Calculated properties

With DFT-PBEsol, we obtain for a (0 0 1) slab of indium monoselenide (Pnnm) (6.2 Å film) an electron affinity of 4.7 eV. As measured, InSe (layered, R3m) has an electron affinity of 4.45 eV (few layers).

With PET-OMAD-S (machine-learned potential), we obtain for the Br_Se defect (next to 3 Pt) in Hf1 Pt1 Se4 (P-3m1) (1 in 16) (remark: doubtful: it includes the strain energy of another functional's geometry) a substitution energy of 0.4 eV.

With WC, we obtain for B2 YCu a density of states within about 0.4 eV of the Fermi level of 0.724 states/eV per atom.

With DFT (LDA), we obtain for a neutral Pb vacancy in PbGe7 (P3m1) (32-atom cell) a density of states within about 0.4 eV of the Fermi level of 0.282 states/eV per atom.

With DFT (LDA), we obtain for a (1 0 0) slab of aluminum tantalate (C2/m) (17.4 Å film) an electron affinity of 4.2 eV.

Calculations on a (1 0 0) slab of orthorhombic silver selenide (9.0 Å film) with TPSS yield an electron affinity of 4.2 eV.

Calculations on a (10-10) slab of Br6 Mg1 Sn2 (P-31m) (6.1 Å film) with PET-OMAD-S (machine-learned potential) yield a surface energy of 0.2 J/m2.

Calculations on the P_C defect in α-tungsten carbide (1 in 18) with DFT-r2SCAN yield a density of states within about 0.4 eV of the Fermi level of 0.125 states/eV per atom.

With DFT-PBEsol, we obtain for a (11-20) slab of Al6 Lu1 Th1 (P-6m2) (9.4 Å film) a work function of 3.8 eV.

Calculations on Al1 N5 Sc4 (R-3m) with DFT-r2SCAN yield a calculated widest gap near the Fermi level of 0.555 eV and a calculated gap between filled and empty levels of 0.555 eV.

Calculations on the Fe_Ni defect in CuAl2-type Zr2Ni (1 in 8) with r²SCAN+rVV10 yield a density of states within about 0.4 eV of the Fermi level of 1.103 states/eV per atom.

Calculations on a (0 0 1) slab of α-cristobalite silica (10.6 Å film) with DFT (LDA) yield an electron affinity of 3.9 eV. Experiment gives SiO2 (phase not stated) an electron affinity of 0.9 eV.